{"compound": "tetragonal PdNiGe", "space_group": "P4/nmm", "method": "DFT-LDA", "remark": "doubtful: it includes the strain energy of another functional's geometry", "formation energy [eV per atom]": -0.51}
{"compound": "GaIn6As5Sb2", "space_group": "R3m", "method": "revPBE+D3(BJ)", "formation energy [eV per atom]": -0.08}
{"compound": "tetragonal GaTiLa2O6", "space_group": "P4/mmm", "method": "DFT (PBE)", "remark": "doubtful: it includes the strain energy of another functional's geometry", "formation energy [eV per atom]": -2.83}
{"compound": "trigonal Cd8S5Se3", "space_group": "P3m1", "method": "DFT (PBEsol)", "remark": "without LO-TO splitting", "highest zone-center phonon [cm⁻¹]": 290}
{"compound": "trigonal Ni5Ru2Ge2Si2", "space_group": "P3m1", "method": "DFT-LDA", "density of states within about 0.4 eV of the Fermi level [states/eV per atom]": 0.618}
{"compound": "monoclinic SnZnPd2La2", "space_group": "Pc", "system": "+2.4% biaxial strain in the (100) plane", "method": "DFT (r2SCAN)", "density of states within about 0.4 eV of the Fermi level [states/eV per atom]": 0.616, "energy relative to the unstrained cell [meV/atom]": 5.045, "mean in-plane stress, positive in tension [GPa]": 0.492}
{"compound": "YSc2InN4", "space_group": "I4/mmm", "method": "SevenNet-l3i5 (machine-learned potential)", "volume [Å³ per atom]": 12.8}
{"compound": "MgZn2O3", "space_group": "Cmc21", "system": "+2% biaxial strain in the (010) plane, other dimensions held", "method": "DFT (PBE)", "remark": "doubtful", "hole mass (harmonic mean over directions) [m_e]": 0.778}
{"compound": "cubic aluminium fluoride", "method": "DFT (PBEsol)", "density [g/cm³]": 2.969, "mean distance to the nearest neighbour [Å]": 1.804, "lattice constant a [Å]": 3.608, "mean distance from the Al site to its 6 nearest neighbours [Å]": 1.804, "observed": "AlF3 (R-3c): density 3.07 g/cm³ (288 to 298 K)"}
{"compound": "monoclinic Ni5NaO6", "space_group": "C2/m", "method": "PBE+U", "largest spin moment on one atom [μB]": 1.740}
{"compound": "rock-salt ScN", "space_group": "Fm-3m", "method": "DFT (PBE)", "remark": "without LO-TO splitting", "highest zone-center phonon [cm⁻¹]": 283, "observed": "ScN (Fm-3m): highest zone-centre phonon 340.7 cm⁻¹ (film, spectroscopic ellipsometry)"}
{"compound": "monoclinic PtHfS4", "space_group": "P2/m", "system": "+2.4% biaxial strain in the (100) plane, other dimensions held", "method": "PBE+D3(BJ)", "energy relative to the unstrained cell [meV/atom]": 10.84, "mean in-plane stress, positive in tension [GPa]": 3.620}
{"compound": "tetragonal Ni2LaAs2", "space_group": "I4/mmm", "method": "DFT (PBE)", "calculated band gap [eV]": 0.00}
{"compound": "InGa3Se3S", "space_group": "P3m1", "system": "+1% biaxial strain in the (0001) plane", "method": "optB88-vdW", "electron effective mass [electron masses]": 0.10}
{"compound": "tetragonal VFeSr2O6", "space_group": "P4/mmm", "method": "PET-OMat-S (machine-learned potential)", "shear modulus (Hill average) [GPa]": 88.46, "Young's modulus (Hill average) [GPa]": 219.2, "elastic constant C11 [GPa]": 251.6, "elastic constant C12 [GPa]": 82.67, "elastic constant C13 [GPa]": 91.98, "elastic constant C33 [GPa]": 224.0}
{"compound": "MgAg4Sn", "space_group": "F-43m", "method": "DFT (PBE)", "volume [Å³ per atom]": 20.2}
{"compound": "orthorhombic Al4GaP5", "space_group": "Imm2", "system": "-0.5% uniaxial strain along [010]", "method": "PBE0@PBE", "calculated band gap [eV]": 2.86}
{"compound": "tetragonal NbBiLi2Se6", "space_group": "P4/m", "system": "at 1 GPa", "method": "CHGNet 0.3.0 (machine-learned potential)", "volume [Å³ per atom]": 26.6}
{"compound": "spinel MgGa2O4", "space_group": "Fd-3m", "system": "-3% biaxial strain in the (001) plane, other dimensions held", "method": "DFT (PBEsol)", "mean distance to the nearest neighbour [Å]": 1.933, "shortest distance from O to its first shell of neighbours [Å]": 1.922, "longest distance from O to its first shell of neighbours [Å]": 1.983}
{"compound": "cubic Zn2ScAu", "space_group": "Fm-3m", "method": "DFT (PBE)", "volume [Å³ per atom]": 16.5}
{"compound": "hexagonal AgCs3O", "space_group": "P63/mmc", "system": "-3% biaxial strain in the (10-10) plane", "method": "DFT (PBEsol)", "remark": "doubtful", "hole mass (harmonic mean over directions) [m_e]": 1.196}
{"compound": "cubic silver tantalate", "method": "DFT (PBEsol)", "hole mass (harmonic mean over directions) [m_e]": 1.596}
{"compound": "trigonal VTaS2Se2", "space_group": "P3m1", "system": "on the lattice of TaReS2Se2", "method": "DFT-LDA", "magnetic moment [μB per atom]": 0.13}
{"compound": "hexagonal tungsten mononitride (WN)", "space_group": "P63mc", "system": "-2.4% biaxial strain in the (0001) plane", "method": "DFT (PBEsol)", "remark": "without LO-TO splitting", "highest zone-center phonon [cm⁻¹]": 750}
{"compound": "B2 ZnEr", "system": "+2% uniaxial strain along [110], other dimensions held", "method": "DFT (PBEsol)", "mean distance to the nearest neighbour [Å]": 3.037, "shortest distance from Er to its first shell of neighbours [Å]": 3.037, "longest distance from Er to its first shell of neighbours [Å]": 3.077}
{"compound": "monoclinic Sn5MgO6", "space_group": "Cm", "system": "+1.6% uniaxial strain along [010]", "method": "DFT (PBE)", "lattice constant a [Å]": 11.38, "lattice constant b [Å]": 5.569, "lattice constant c [Å]": 7.395, "density [g/cm³]": 5.201, "mean distance to the nearest neighbour [Å]": 2.148, "shortest distance from Sn to its first shell of neighbours [Å]": 2.238}
{"compound": "monoclinic V2NiLi2O7", "space_group": "P21", "method": "PBE+U", "lattice constant a [Å]": 5.354, "lattice constant b [Å]": 8.586, "lattice constant c [Å]": 8.237, "β of the conventional cell [°]": 90.70}
{"compound": "monoclinic CuCo7Ta4", "space_group": "C2/m", "system": "+0.5% biaxial strain in the (100) plane", "method": "AM05", "density of states within about 0.4 eV of the Fermi level [states/eV per atom]": 1.337, "energy relative to the unstrained cell [meV/atom]": 1.053, "mean in-plane stress, positive in tension [GPa]": 2.611}
{"compound": "SiO2", "space_group": "P6222", "system": "-1% uniaxial strain along [11-20]", "method": "PBE0@PBE", "calculated band gap [eV]": 8.14, "observed": "unstrained SiO2 (amorphous, fused silica): band gap 9.0 eV (298 K)"}
{"compound": "tetragonal bismuth oxyselenide (Bi2O2Se)", "space_group": "I4/mmm", "method": "DFT (PBEsol)", "shear modulus (Hill average) [GPa]": 34.95, "Young's modulus (Hill average) [GPa]": 92.52, "elastic constant C11 [GPa]": 164.2, "elastic constant C12 [GPa]": 78.68, "elastic constant C13 [GPa]": 47.74, "observed": "Young's modulus 59.9 GPa"}
{"compound": "inverse perovskite InSc3N", "system": "-3% biaxial strain in the (001) plane", "method": "DFT (PBE)", "lowest optical phonon at the zone centre (negative if imaginary) [cm⁻¹]": 152.4}
{"compound": "A15 PtTi3", "method": "DFT (r2SCAN)", "density [g/cm³]": 8.862, "mean distance to the nearest neighbour [Å]": 2.587, "lattice constant a [Å]": 5.026, "mean distance from the Pt site to its 12 nearest neighbours [Å]": 2.809, "observed": "a = 5.032 Å (A15)"}